Calculations on rhombohedral KBaYB6O12 in R3 with HSE06 yield a calculated band gap E_g of 7.05 eV.
Calculations on orthorhombic SrAlP in Pnma with r2SCAN yield a calculated band gap E_g of 0.00 eV.
Calculations on C5H6OS in P212121 with HSE06 yield a calculated band gap E_g of 4.51 eV.
Calculations on orthorhombic CrRuAs in Pnma with r2SCAN yield a calculated band gap E_g of 0.00 eV.
Calculations on CsCuUSe3 in Cmcm with HSE06 yield a calculated band gap E_g of 2.10 eV.
With HSE06, we obtain for orthorhombic Li2GaMoF8 in Cmmm a calculated band gap E_g of 3.72 eV.
With HSE06, we obtain for tetragonal Rb2BaAcF8 in I-4m2 a calculated band gap E_g of 0.14 eV.
With HSE06, we obtain for MgHf3Zr2N6 in C2/m a calculated band gap E_g of 0.00 eV.
In the lab, Li2O (Fm-3m) shows an optical gap of 6.6 eV (optical absorption). With HSE06, we obtain for tetragonal Li2O (dilithium oxide) in P42/mnm a calculated band gap E_g of 5.21 eV.
With HSE06, we obtain for monoclinic CoSbP in P21/c a calculated band gap E_g of 0.27 eV.
With HSE06, we obtain for RbMgCrF6 in Imma a calculated band gap E_g of 5.13 eV.
Calculations on CuGeSe3 in P21/m with HSE06 yield a calculated band gap E_g of 0.00 eV.
With r2SCAN, we obtain for monoclinic Na2InTiS4 in P2/m a calculated band gap E_g of 0.11 eV.
With HSE06, we obtain for triclinic LiMn3Ti2O10 in P1 a calculated band gap E_g of 3.41 eV.
Calculations on RbSbTe2 in R-3m with HSE06 yield a calculated band gap E_g of 1.18 eV.
With HSE06, we obtain for trigonal Rb2CmBr6 in P-3m1 a calculated band gap E_g of 0.00 eV.
With HSE06, we obtain for C26H36N2O6P2 in P-1 a calculated band gap E_g of 5.56 eV.
Calculations on rhombohedral Na4Y3InO8 in R-3m with r2SCAN yield a calculated band gap E_g of 3.63 eV.
Calculations on monoclinic SrCuIrO5 in C2/c with r2SCAN yield a calculated band gap E_g of 0.00 eV.
With HSE06, we obtain for monoclinic CrV2S4 in C2/m a calculated band gap E_g of 0.92 eV.
With r2SCAN+rVV10, we obtain for triclinic C10H12O2S4W in P-1 a calculated band gap E_g of 1.41 eV.
With r2SCAN, we obtain for monoclinic MnCo in Cm a calculated band gap E_g of 0.00 eV.
With HSE06, we obtain for monoclinic neodymium aluminium borate in C2/c (remark: 4f levels left out) a calculated band gap E_g of 6.90 eV.
With r2SCAN, we obtain for orthorhombic MnCuGaAl in Pmmm a calculated band gap E_g of 0.00 eV.
Calculations on monoclinic CsSbCl6 (caesium hexachloroantimonate) in C2/c with HSE06 yield a calculated band gap E_g of 3.42 eV.
Calculations on rhombohedral Li2WCl6 in R-3 with HSE06 yield a calculated band gap E_g of 1.42 eV.
Calculations on orthorhombic RbAgH2Cl4 in I222 with HSE06 yield a calculated band gap E_g of 4.80 eV.
Calculations on CeY3N4 in P2/c with HSE06 yield a calculated band gap E_g of 0.00 eV.
Calculations on monoclinic CuUCl6 in Cm with r2SCAN+rVV10 yield a calculated band gap E_g of 1.30 eV.
Calculations on triclinic Mn2CrSe4 in P-1 with HSE06 yield a calculated band gap E_g of 0.00 eV.
Calculations on Pu2Br2F3 in C2/m with HSE06 yield a calculated band gap E_g of 1.54 eV.
Calculations on triclinic CrVMoO7 in P-1 with HSE06 yield a calculated band gap E_g of 3.75 eV.